Calculations on NiCu4 in No. 166 with MACE-MPA-0 (machine-learned potential) (remark: without LO-TO splitting) yield a highest zone-center phonon of 247 cm-1. With PBE+D3(BJ), we obtain for γ-AgI (started as I-4m2) (remark: without LO-TO splitting) a highest zone-center phonon of 105 cm-1. Experimentally, AgI (P63mc) has a highest zone-centre phonon of 112 cm⁻¹ (nanostructure, Raman scattering). With GGA-PBEsol, we obtain for ordered Ge0.25Si0.75 in No. 156 (remark: without LO-TO splitting) a highest zone-center phonon of 490 cm-1. Experiment gives Ge0.25Si0.75 (diamond-type random alloy, Fd-3m) a highest zone-centre phonon of 502 cm⁻¹ (film, 300 K, Raman scattering). Calculations on TiMoN2 in No. 166 with PET-OMAD-S (machine-learned potential) (remark: without LO-TO splitting) yield a highest zone-center phonon of 586 cm-1. With GGA-PBEsol, we obtain for zinc-blende InP in F-43m (-2.25% uniaxial strain along [110]) (remark: without LO-TO splitting) a highest zone-center phonon of 301 cm-1. Measurements on unstrained InP (zincblende, F-43m) find a highest zone-centre phonon of 308.2 cm⁻¹ (4.2 K, quoted from earlier work). Calculations on a sheet of ScAsSe2Te with PET-OMAD-S (machine-learned potential) (remark: without LO-TO splitting) yield a highest zone-center phonon of 268 cm-1. With CHGNet 0.3.0 (machine-learned potential), we obtain for BaFCl in No. 129 (remark: without LO-TO splitting) a highest zone-center phonon of 249 cm-1. With optB88-vdW, we obtain for alpha-GeTe (remark: without LO-TO splitting) a highest zone-center phonon of 147 cm-1. As measured, it has a highest zone-centre phonon of 122 cm⁻¹ (rhombohedral, A1 mode, Raman).